rhombohedral MoScN$_2$ (R$\bar{3}$m) was studied in SCAN+rVV10, where its electronic density of states near the Fermi level (within about 0.2 eV) equals 0.348 states/eV per atom and its Fermi-surface average of v$_F$ equals 5.531 10⁵ m/s. orthorhombic MnCrSb$_2$O$_8$ (Cmmm) (strained +2.25% in shear between [010] and [100]) was studied in PBEsol+DMFT, where its calculated E$_g$ equals 1.51 eV. Within v2-sregTM, hexagonal Nb$_2$SiC (P6$_3$/mmc) is found to have an electronic density of states near the Fermi level (within about 0.2 eV) of 0.350 states/eV per atom. cubic BaPO$_3$ (Fm$\bar{3}$m) was studied in DFT-PBEsol, where its orientationally averaged effective hole mass (harmonic average) equals 0.818 m₀. Within DFT-PBEsol, O3-ScNaO$_2$ is found to have a lowest photon energy hν with α ≥ 10 μm⁻¹ of 4.694 eV, a reflectance at 589 nm of 12.37 %, a n at 589 nm of 2.085, an absorption index k at 589 nm of 0.000, a n at 193 nm of 2.343 and an absorption index k at 193 nm of 0.876. Within DFT-HSE06, rhombohedral AlCoBa$_2$ (R3m) is found to have a C$_{44}$ of 1.73 GPa. cubic Pb$_2$HfSrO$_6$ (F$\bar{4}$3m) (lattice parameters set to CaHfPb$_2$O$_6$ values) was studied in DFT-r2SCAN, where its calculated E$_g$ equals 3.18 eV. tetragonal Pd$_2$Mo (I4/mmm) was studied in AM05, where its calculated E$_g$ equals 0.00 eV. triclinic ScCuBrI$_3$ (P1) was studied in rVV10, where its ΔH$_f$ equals -1.22 eV/atom. Within PET-OMat-S (machine-learned potential), tetragonal WVGe (P4/nmm) (remark: without LO-TO splitting) is found to have a highest Γ-point phonon frequency of 263 cm-1. Within DFT-r2SCAN, Ba2Pd4As3Sb (P-4m2) is found to have a volume per atom of 22.0 Å^3/atom. InAl4P4As (Imm2) was studied in DFT-PBEsol, where its calculated E$_g$ equals 1.15 eV. monoclinic In$_4$SiS$_4$ (Cc) was studied in DFT-PBEsol, where its shortest center-to-vertex distance in the In coordination polyhedron equals 2.730 Å and its largest In–ligand distance in the first coordination shell equals 3.659 Å. rhombohedral PbPdI$_6$ (R$\bar{3}$m) was studied in DFT-r2SCAN, where its a-axis lattice constant equals 12.35 Å, its cell parameter along the c axis equals 7.756 Å, its density equals 5.225 g/cm^3, its mean nearest-neighbour (NN) spacing equals 2.799 Å, its shortest center-to-vertex distance in the I coordination polyhedron equals 2.736 Å and its largest I–ligand distance in the first coordination shell equals 2.736 Å. TiS2 (C2/m) was studied in rev-vdW-DF2, where its volume per atom equals 21.7 Å^3/atom. Measurements on TiS2 (P-3m1) find a volume of 19.14 Å³/atom (diffraction). Within DFT-r2SCAN, trigonal Co$_4$NbTa (P$\bar{3}$m1) (P$\bar{3}$m1 chemical order, 62% hetero-pairs) is found to have a density of 10.89 g/cm^3, a mean nearest-neighbour (NN) spacing of 2.501 Å, an a-axis lattice constant of 4.788 Å and a cell parameter along the c axis of 15.66 Å. Within MACE-MPA-0 (machine-learned potential), Sr2Ag2CuO2Se2 (I4/mmm) is found to have a C$_{44}$ of 27.43 GPa, a polycrystalline Poisson's ratio ν (Hill average) of 0.277, an aggregate compressional wave velocity V$_P$ of 3.993 km/s, a transverse elastic wave velocity in the polycrystal of 2.218 km/s and a Debye temperature from elastic constants of 277.5 K. rock-salt VN was studied in DFT-HSE06, where its electronic density of states near the Fermi level (within about 0.2 eV) equals 0.608 states/eV per atom and its Fermi-surface average of v$_F$ equals 6.215 10⁵ m/s. trigonal B$_6$PBi$_3$Sb$_2$ (P3m1) was studied in HSEsol, where its calculated min. direct gap equals 0.466 eV. Within DFT-PBEsol, tetragonal GaCo$_2$Ir$_2$Mn$_2$Si (P$\bar{4}$m2) (+1.5% biaxial strain parallel to (001)) is found to have a strain perpendicular to the (001) plane of -1.961 %. Within MS0, K2NiF4-type Ca2GeO4 (I4/mmm) is found to have a median optical transition energy of 9.902 eV. Within LDA+U+SOC, tetragonal PdIr$_3$Sc$_2$Si$_4$ (P$\bar{4}$m2) (lattice parameters set to La$_2$Ir$_3$PdSi$_4$ values) is found to have an electronic density of states near the Fermi level (within about 0.2 eV) of 0.576 states/eV per atom. Within r2SCAN0, trigonal Sn$_2$YLaSb$_2$O$_{12}$ (P31m) (+2.25% biaxial strain parallel to (0001)) is found to have a calculated E$_g$ of 4.22 eV. Zr4S2Se5Te (P3m1) was studied in HSE12s, where its calculated E$_g$ equals 0.00 eV.